Simulation summary

NaCl-type ZnS / DFT-PBE / volume per atom: 16.6 A^3/atom; vs measured: ZnS (10-layer polytype, P63mc): volume 19.76 Å³/atom (diffraction)
NbMnFe4 [P-6m2], +1% biaxial strain in the (0001) plane / DFT-PBE / density of electronic states g(E) within roughly 0.4 eV on either side of the Fermi level: 1.023 states/eV per atom / spin polarization near the Fermi level: 2.55 % / maximum spin magnetic moment on a single atom: 3.333 Bohr magnetons / ΔE vs. the undeformed cell: 2.439 meV/atom / average in-plane stress (tensile positive): 3.224 GPa
PbCd2I6 [No. 160] / PBE+D3(BJ) / volume per atom: 37.3 A^3/atom
CoNiGeSi [P21/m], +2.25% uniaxial strain along [001] / MACE-MPA-0 (machine-learned potential) / ΔE vs. the undeformed cell: 2.435 meV/atom / stress along the uniaxial loading direction (positive for tension): 2.852 GPa
TaSiC2 [R3m] / MS2 / density of electronic states g(E) within roughly 0.2 eV on either side of the Fermi level: 0.379 states/eV per atom / average v_F: 3.687 10⁵ m/s
CoAl2 [P-3m1], at 8 GPa / DFT-PBEsol / lowest zone-centre optic mode frequency (negative when imaginary): 187.8 cm⁻¹
C14 TiMn2, ε_biax = -2% in the (0001) plane / DFT-PBE / lattice strain perpendicular to the (0001) planes: 2.008 %
S [No. 152] / r2SCAN+D3(BJ)-ATM / volume per atom: 25.3 A^3/atom; vs measured: S (Fddd): volume 25.78 Å³/atom (diffraction)
CsCl-type CoSi / DFT-PBEsol (remark: without LO-TO splitting) / highest-frequency Γ mode without LO–TO splitting: 284 cm⁻¹; vs measured: CoSi (P213): highest zone-centre phonon 420 cm⁻¹ (single crystal, infrared reflectivity)
PdPtSi [P-62m] / PET-OMat-S (machine-learned potential) / lowest zone-centre optic mode frequency (negative when imaginary): 42.57 cm⁻¹
Mo4AlS8 [F-43m] / DFT-HSE06 / net magnetic moment μ: 0.08 μB/atom
BaMgIrO4 [I4mm] / DFT-PBEsol / formation enthalpy: -1.67 eV/atom
PI3 [R-3] / r2SCAN+D3(BJ) / unit cell dimension a: 7.112 Å / length of lattice vector c: 21.69 Å / density: 4.316 g/cm3 / ⟨d_NN⟩: 2.489 Å / minimum first-shell coordination distance d_min of P: 2.489 Å / longest center-to-vertex distance in the P coordination polyhedron: 2.489 Å; vs measured: PI3 (hexagonal, P63): density 4.18 g/cm³ (X-ray density)
AgGaSn [No. 107] / PET-OMat-S (machine-learned potential) / lowest zone-centre optic mode frequency (negative when imaginary): 30.16 cm⁻¹
Na2ZnHfO4 [C2/m] / DFT-PBEsol (remark: doubtful) / direction-averaged hole mass m_h (harmonic mean): 1.265 m_0
Zr3N2O3 [No. 36], ε_biax = +2.25% in the (001) plane / DFT-PBEsol / longest center-to-vertex distance in the Zr coordination polyhedron: 2.462 Å / lattice strain perpendicular to the (001) planes: -1.607 %
Pb3HfSn2O9 [P4/mmm], at 5 GPa / DFT-PBE / volumetric change: -3.004 %
Mg2AsBr [R3m] / DFT-r2SCAN / lowest zone-centre optic mode frequency (negative when imaginary): 50.46 cm⁻¹
GeS [No. 160], ε_biax = -3% in the (0001) plane / MACE-MPA-0 (machine-learned potential) (remark: doubtful: it relaxed to a cell whose proportions differ from the given one's by over 8%) / lowest zone-centre optic mode frequency (negative when imaginary): 165.5 cm⁻¹
CoBiTe [No. 10] / DFT-PBE / density of electronic states g(E) within roughly 0.2 eV on either side of the Fermi level: 0.559 states/eV per atom
Al4NbRu5 [No. 83], sheared by +3% between the [110] and [001] axes / DFT-PBEsol / ⟨d_NN⟩: 2.566 Å / minimum first-shell coordination distance d_min of Al: 2.554 Å / longest center-to-vertex distance in the Al coordination polyhedron: 2.651 Å
ordered AlAs0.75Sb0.25 [No. 160], at 8 GPa / GFN1-xTB (tight binding) / lowest zone-centre optic mode frequency (negative when imaginary): -52.77 cm⁻¹
Ag3CuAu2Sn2 [No. 38] / DFT-r2SCAN / density of electronic states g(E) within roughly 0.2 eV on either side of the Fermi level: 0.250 states/eV per atom
bcc Nb / revPBE+SOC / calculated band-gap energy: 0.00 eV; vs measured: band gap 0 eV (a metal, no gap)
SnSi5C6 [No. 156], ε_biax = -1.6% in the (0001) plane / DFT-PBE / direction-averaged hole mass m_h (harmonic mean): 0.615 m_0 / ΔE vs. the undeformed cell: 9.564 meV/atom / average in-plane stress (tensile positive): -8.572 GPa
Sn3C2Ge [I-4m2] / PET-OMAD-S (machine-learned potential) (remark: without LO-TO splitting) / highest-frequency Γ mode without LO–TO splitting: 546 cm⁻¹
NaBaV2O6 [No. 123] / DFT-r2SCAN / maximum spin magnetic moment on a single atom: 0.630 Bohr magnetons
CdMnCl4, sheet, -2% uniaxial strain in its plane, at right angles to a shortest lattice vector / PBE+U / conduction-band effective mass: 0.47 m_0
NaLi2Bi3S6 [No. 12], ε_biax = +3% in the (010) plane / PBE+D4 (remark: doubtful) / direction-averaged hole mass m_h (harmonic mean): 0.594 m_0
TiVWGe6 [No. 3], uniaxial [010] strain of +1.2% / MACE-MPA-0 (machine-learned potential) / ΔE vs. the undeformed cell: 1.895 meV/atom / stress along the uniaxial loading direction (positive for tension): 3.293 GPa
L11 CoPt, uniaxial [0001] strain of -4.5% / DFT-PBEsol (remark: doubtful) / ΔE vs. the undeformed cell: 33.82 meV/atom
InAlO3 [No. 221] / DFT-PBE / density of electronic states g(E) within roughly 0.2 eV on either side of the Fermi level: 0.268 states/eV per atom / Voigt–Reuss–Hill shear modulus: 80.76 GPa / Young's modulus (Voigt–Reuss–Hill average): 210.3 GPa / elastic tensor component C11: 262.1 GPa / elastic tensor component C12: 134.9 GPa / elastic tensor component C44: 94.76 GPa